{"formula": "C20H16Br2", "sg": "P-1, triclinic", "case": "+1.6% (001) biaxial strain, out-of-plane dimension fixed", "xc": "rVV10", "total energy per atom referenced to zero strain [meV atom⁻¹]": 0.416, "average in-plane stress (σxx + σyy)/2 (tensile > 0) [GPa]": 0.377}
{"formula": "Na2TiN2", "sg": "P-3m1", "xc": "r²SCAN+SOC", "atomic volume [Å^3/atom]": 15.0}
{"formula": "delta′-NbN", "sg": "P6_3/mmc, hexagonal", "case": "uniaxially strained by +3% along [11-20]", "xc": "HISS+SOC", "N(E) within ~0.2 eV of EF [states/eV per atom]": 0.123}
{"formula": "X2-Y2SiO5", "sg": "C2/c", "case": "+1.5% biaxial strain in the (010) plane, other dimensions held", "xc": "r²SCAN", "calculated direct band gap [eV]": 5.316, "measured": "unstrained Y2SiO5 (C2/c): optical gap 6.69 eV (8 K)"}
{"formula": "Br1 F2 Rb1", "sg": "R-3m, rhombohedral", "case": "at the lattice parameters of CsBrF2", "xc": "r²SCAN", "remark": "doubtful", "reciprocal of the direction-averaged inverse hole effective mass [m_e]": 4.154}
{"formula": "Ga3 Np1", "sg": "P4/mmm, tetragonal", "case": "uniaxial strain ∥ [110]: +2.25%, transverse dimensions constant", "xc": "PBEsol+SOC", "remark": "not the ground state", "magnetic moment [Bohr magnetons per atom]": 0.00}
{"formula": "Al5 As2 N3", "sg": "R3m, rhombohedral", "xc": "LDA (VWN)", "calculated electronic band gap [eV]": 0.00}
{"formula": "In4C3", "sg": "R-3m", "case": "+4.5% uniaxial strain along [11-20]", "xc": "r²SCAN", "c-axis lattice parameter [angstrom]": 29.06, "mass per unit volume [g/cm^3]": 6.791, "average nearest-neighbor distance ⟨dNN⟩ [angstrom]": 2.238, "d_min(C–first shell) [angstrom]": 2.210, "longest C bond length in the first coordination shell [angstrom]": 2.516, "mean transverse strain ε_trans [%]": -1.305}
{"formula": "Mn4GaSn", "sg": "Cmmm", "xc": "SevenNet-l3i5 (machine-learned potential)", "remark": "doubtful: it relaxed to a cell whose proportions differ from the given one's by over 8%", "bulk modulus B [GPa]": 106}
{"formula": "Ag2 Ir1 Sc4 Zn1", "sg": "R-3m, rhombohedral", "xc": "PET-OMAD-S (machine-learned potential)", "C44 [GPa]": 33.34, "ν_VRH": 0.326, "polycrystalline longitudinal sound velocity [km s⁻¹]": 4.533, "transverse wave speed cT in a polycrystalline solid [km s⁻¹]": 2.303, "Debye characteristic temperature from elastic data [K]": 292.9}
{"formula": "CaTiSeO6", "sg": "P312", "xc": "GGA-PBEsol", "atomic volume [Å^3/atom]": 12.0}
{"formula": "Co1 Mo3 Rh4", "sg": "Cmm2, orthorhombic", "xc": "HSE", "remark": "doubtful: it includes the strain energy of another functional's geometry", "ΔHf [eV atom⁻¹]": 0.07}
{"formula": "Ge1 Ru3", "sg": "Pm-3m, cubic", "xc": "MS-B86bl", "remark": "doubtful", "ΔHf [eV atom⁻¹]": 0.21}
{"formula": "Al8 Co1 Mo2 Pt1", "sg": "R3, rhombohedral", "xc": "r²SCAN", "atomic volume [Å^3/atom]": 14.6}
{"formula": "Au2 Fe1 In1", "sg": "Pmmm, orthorhombic", "case": "uniaxially strained by +3% along [100]", "xc": "r²SCAN", "magnetic moment [Bohr magnetons per atom]": 0.00}
{"formula": "D019 Fe3Ga", "case": "-3% (0001) biaxial strain, out-of-plane dimension fixed", "xc": "GGA-PBEsol", "N(E) within ~0.2 eV of EF [states/eV per atom]": 0.931, "degree of spin polarisation around EF [%]": 23.10, "max. atomic spin moment ms [Bohr magnetons]": 1.931, "total energy per atom referenced to zero strain [meV atom⁻¹]": 30.98, "average in-plane stress (σxx + σyy)/2 (tensile > 0) [GPa]": -13.90, "measured": "unstrained Fe3Ga (Fm-3m): ordered moment 2.18 μB (for Fe, 298 K, site D)"}